{"compound": "Y4AlAs5", "space_group": "I4/m", "method": "DFT (PBEsol)", "electronic density of states near the Fermi level (within about 0.2 eV) [states/eV per atom]": 0.137}
{"compound": "Rb2LiAuH6", "space_group": "I4/mmm", "system": "-0.5% [100] uniaxial strain", "method": "RS-DDH", "calculated E_g [eV]": 4.42}
{"compound": "AuInF5", "space_group": "P4/n", "method": "r²SCAN+D3(BJ)-ATM+SOC", "remark": "doubtful: a missing or small moment may come from starting with too little spin, or none", "calculated E_g [eV]": 0.00}
{"compound": "Ba2Mg6Si2Ge", "space_group": "Imm2", "method": "PET-OMat-S (machine-learned potential)", "V/N [A^3/atom]": 26.2}
{"compound": "Ga2AlB2P5", "space_group": "R3m", "method": "r2SCAN meta-GGA", "V/N [A^3/atom]": 16.8}
{"compound": "ZrMn6GaSi5", "space_group": "P-6m2", "method": "DFT (PBEsol)", "K_0 [GPa]": 170}
{"compound": "Ca3ScAu4", "space_group": "P4/mmm", "method": "HSE06 hybrid DFT", "calculated E_g [eV]": 0.00}
{"compound": "Si3GeC4", "space_group": "Cm", "system": "Cm-ordered, unlike-pair fraction 38%", "method": "DFT-LDA", "remark": "doubtful: it includes the strain energy of another functional's geometry", "enthalpy of formation [eV per atom]": -0.09}
{"compound": "carbon dioxide", "space_group": "P4_2/mnm", "lab value": "CO2 (Pa-3): Poisson's ratio = 0.26 (80 K); CO2 (solid, Pa-3): Young's modulus = 13.12 GPa (80 K)", "method": "rVV10", "shear modulus (VRH average) [GPa]": 4.60, "polycrystalline Young's modulus (Hill) [GPa]": 11.96, "energy relative to the Pnma phase [meV/atom]": -4.26, "isotropic Poisson ratio (VRH)": 0.300}
{"compound": "LaIrFeB2", "space_group": "I-4m2", "system": "at the lattice parameters of ScIrFeB2", "method": "DFT (PBEsol)", "electronic density of states near the Fermi level (within about 0.2 eV) [states/eV per atom]": 0.563}
{"compound": "NiCu9", "space_group": "Cm", "method": "r2SCAN meta-GGA", "shortest center-to-vertex distance in the Cu coordination polyhedron [Å]": 2.493, "distance from Cu to its farthest first-shell neighbor [Å]": 2.557}
{"compound": "Ag2CuAu3", "space_group": "P3m1", "system": "on the lattice of Ag2CuIn3", "method": "r2SCAN meta-GGA", "electronic density of states near the Fermi level (within about 0.2 eV) [states/eV per atom]": 0.303}
{"compound": "Mn2CoSi3", "space_group": "Cmmm", "system": "+1.5% [100] uniaxial strain", "method": "DFT (PBEsol)", "net magnetic moment μ [Bohr magnetons per atom]": 0.00}
{"compound": "MnCdAl2", "space_group": "I4/mmm", "system": "at the lattice parameters of MnGaAl2", "method": "DFT (PBEsol)", "avg. NN distance r_NN [Å]": 2.644, "⟨d⟩ from the Cd site to its 12 NNs [Å]": 2.691}
{"compound": "Fe6In2N", "space_group": "P4/mmm", "method": "DFT (PBEsol)", "V/N [A^3/atom]": 11.9}
{"compound": "CoWAs2", "space_group": "P63/mmc", "method": "r²SCAN-L", "enthalpy of formation [eV per atom]": -0.08}